DFT results

Calculations on Al2GeSe (I-42d) (+3% (001) biaxial strain) with r2SCAN meta-GGA yield an a-axis length of 5.895 Å, a c-axis length of 11.25 Å, a density of 3.493 g/cc, a mean distance to the closest neighbouring atom of 2.483 Å, a distance from selenium to the closest atom in its first coordination shell of 2.581 Å and a largest Se–ligand distance in the first coordination shell of 2.581 Å.
With r2SCAN meta-GGA, we obtain for MgLaAu2Zn2 (P-3m1) an a-axis length of 4.486 Å, a c-axis length of 7.053 Å, a density of 9.295 g/cc and a mean distance to the closest neighbouring atom of 2.765 Å.
Calculations on Fr2AgGaF6 (Fm-3m) (+0.75% (111) biaxial strain) with HSE06 hybrid DFT yield an a-axis length of 9.027 Å, a density of 6.662 g/cc, a mean distance to the closest neighbouring atom of 2.241 Å, a distance from fluorine to the closest atom in its first coordination shell of 1.920 Å, a largest F–ligand distance in the first coordination shell of 1.920 Å and a strain perpendicular to the (111) plane of -0.648 %.
With r2SCAN meta-GGA, we obtain for Rb2TlInO4 (P2/m) (-2% (010) biaxial strain) an a-axis length of 5.803 Å, a b lattice parameter of 3.470 Å, a c-axis length of 6.564 Å, a density of 7.283 g/cc, a mean distance to the closest neighbouring atom of 2.367 Å and a distance from indium to the closest atom in its first coordination shell of 2.181 Å.
Calculations on Mg2CdZn3S6 (P3m1) with r2SCAN meta-GGA yield an a-axis length of 3.924 Å, a c-axis length of 19.37 Å, a density of 3.532 g/cc and a mean distance to the closest neighbouring atom of 2.384 Å.
Calculations on BeMg3SeTe3 (Cm) with r2SCAN meta-GGA yield an a-axis length of 15.88 Å, a b lattice parameter of 4.335 Å, a c-axis length of 7.567 Å, a density of 3.901 g/cc, a mean distance to the closest neighbouring atom of 2.543 Å and a β (conventional cell) of 117.3 degrees.
Experiment gives MgTe (F-43m) a = 6.42 Å (zincblende). Experiment gives MgTe (phase not stated) a density of 3.86 g/cm³ (hexagonal). With r2SCAN meta-GGA, we obtain for zinc-blende magnesium telluride an a-axis length of 6.465 Å, a density of 3.733 g/cc, a mean distance to the closest neighbouring atom of 2.800 Å and a Te–neighbour distance averaged over the 4 closest atoms of 2.800 Å.
Calculations on ScAgSeTe (R-3m) (at 1 gigapascals) with r2SCAN meta-GGA yield an a-axis length of 4.407 Å, a c-axis length of 34.91 Å, a density of 6.098 g/cc, a mean distance to the closest neighbouring atom of 2.754 Å, a distance from selenium to the closest atom in its first coordination shell of 2.664 Å and a largest Se–ligand distance in the first coordination shell of 2.834 Å.
Calculations on Y3AlN (Pm-3m) with r2SCAN meta-GGA yield an a-axis length of 4.769 Å, a density of 4.711 g/cc, a mean distance to the closest neighbouring atom of 2.582 Å, a distance from nitrogen to the closest atom in its first coordination shell of 2.384 Å and a largest N–ligand distance in the first coordination shell of 2.384 Å.
With HSE06 hybrid DFT, we obtain for CoIr3Sb4Te4 (R3) an a-axis length of 8.996 Å, a c-axis length of 11.04 Å, a density of 10.51 g/cc and a mean distance to the closest neighbouring atom of 2.608 Å.
In experiments on SnSe2 (CdI2 type (C6), P-3m1) at ambient pressure, a = 3.811 Å. In experiments on SnSe2 (trigonal, P-3m1) at ambient pressure, the density is 6.01 g/cm³. With r2SCAN+D3(BJ), we obtain for 1T-tin diselenide (at 2 gigapascals) an a-axis length of 3.795 Å, a c-axis length of 5.961 Å, a density of 6.180 g/cc, a mean distance to the closest neighbouring atom of 2.697 Å, a distance from selenium to the closest atom in its first coordination shell of 2.697 Å and a largest Se–ligand distance in the first coordination shell of 2.697 Å.
With r2SCAN meta-GGA, we obtain for CsAcTeSe (R3m) an a-axis length of 4.737 Å, a c-axis length of 26.43 Å, a density of 5.495 g/cc and a mean distance to the closest neighbouring atom of 3.352 Å.
Calculations on CoNi3Ga4Ge4 (I-42m) (under uniaxial strain of -3.6% in the [110] direction) with r2SCAN meta-GGA yield an a-axis length of 5.557 Å, a c-axis length of 10.98 Å, a density of 7.891 g/cc, a mean distance to the closest neighbouring atom of 2.428 Å, a distance from nickel to the closest atom in its first coordination shell of 2.416 Å and a largest Ni–ligand distance in the first coordination shell of 2.778 Å.
Calculations on Ga4P2AsSb (P3m1) (-1% uniaxial strain along [1-100]) with r2SCAN meta-GGA yield an a-axis length of 3.973 Å, a c-axis length of 13.24 Å, a density of 4.898 g/cc, a mean distance to the closest neighbouring atom of 2.409 Å, a distance from phosphorus to the closest atom in its first coordination shell of 2.356 Å and a largest P–ligand distance in the first coordination shell of 2.422 Å.
With r2SCAN+D3(BJ), we obtain for WMoS4 (P-6m2) (-3% uniaxial strain along [11-20]) an a-axis length of 3.162 Å, a c-axis length of 12.41 Å, a density of 6.427 g/cc, a mean distance to the closest neighbouring atom of 2.386 Å, a distance from sulfur to the closest atom in its first coordination shell of 2.384 Å and a largest S–ligand distance in the first coordination shell of 2.415 Å.
With r2SCAN+D3(BJ), we obtain for Bi3SbSe2Te4 (R3m) an a-axis length of 4.284 Å, a c-axis length of 60.84 Å, a density of 7.300 g/cc, a mean distance to the closest neighbouring atom of 3.000 Å, a distance from bismuth to the closest atom in its first coordination shell of 2.887 Å and a largest Bi–ligand distance in the first coordination shell of 3.264 Å.
With GGA-PBEsol, we obtain for Nb4Pd (Fmmm) an a-axis length of 3.364 Å, a b lattice parameter of 4.400 Å, a c-axis length of 22.76 Å, a density of 9.427 g/cc, a mean distance to the closest neighbouring atom of 2.751 Å and a Nb–neighbour distance averaged over the 14 closest atoms of 2.997 Å.
When Ca2PI (R-3m) is measured, a = 4.31 Å. Calculations on Ca2PI (R-3m) with GGA-PBEsol yield an a-axis length of 4.243 Å, a c-axis length of 21.96 Å, a density of 3.463 g/cc and a mean distance to the closest neighbouring atom of 2.949 Å.
With r2SCAN+D3(BJ), we obtain for PoSe2 (C2/m) an a-axis length of 7.011 Å, a b lattice parameter of 4.053 Å, a c-axis length of 12.66 Å, a density of 6.891 g/cc, a mean distance to the closest neighbouring atom of 2.882 Å and a Po–neighbour distance averaged over the 6 closest atoms of 2.882 Å.
With r2SCAN meta-GGA, we obtain for TiVC2 (P6_3/mmc) an a-axis length of 2.994 Å, a c-axis length of 9.764 Å, a density of 5.381 g/cc and a mean distance to the closest neighbouring atom of 2.104 Å.
Calculations on CuAgHgSnS4 (I-4) (+2.25% (001) biaxial strain) with r2SCAN meta-GGA yield an a-axis length of 5.866 Å, a c-axis length of 10.77 Å, a density of 5.546 g/cc, a mean distance to the closest neighbouring atom of 2.387 Å, a distance from tin to the closest atom in its first coordination shell of 2.446 Å and a largest Sn–ligand distance in the first coordination shell of 2.446 Å.
Experimentally, unstrained CdS (cubic, F-43m) has a density of 4.82 g/cm³. Experimentally, unstrained CdS (β (cubic), F-43m) has a = 5.818 Å. Calculations on zinc-blende cadmium sulphide (F-43m) (+3% (111) biaxial strain) with r2SCAN meta-GGA yield an a-axis length of 5.950 Å, a density of 4.564 g/cc, a mean distance to the closest neighbouring atom of 2.560 Å, a distance from sulfur to the closest atom in its first coordination shell of 2.560 Å, a largest S–ligand distance in the first coordination shell of 2.584 Å and a strain perpendicular to the (111) plane of -2.694 %.
Calculations on PdNi2AgSn2 (Cmmm) with r2SCAN meta-GGA yield an a-axis length of 5.480 Å, a b lattice parameter of 9.291 Å, a c-axis length of 4.202 Å, a density of 8.835 g/cc, a mean distance to the closest neighbouring atom of 2.624 Å and a distance from palladium to the closest atom in its first coordination shell of 2.686 Å.
Calculations on AgCdCl3 (C2/m) with GGA-PBEsol yield an a-axis length of 16.30 Å, a b lattice parameter of 3.958 Å, a c-axis length of 7.497 Å, a density of 4.521 g/cc, a mean distance to the closest neighbouring atom of 2.518 Å and a β (conventional cell) of 97.33 degrees.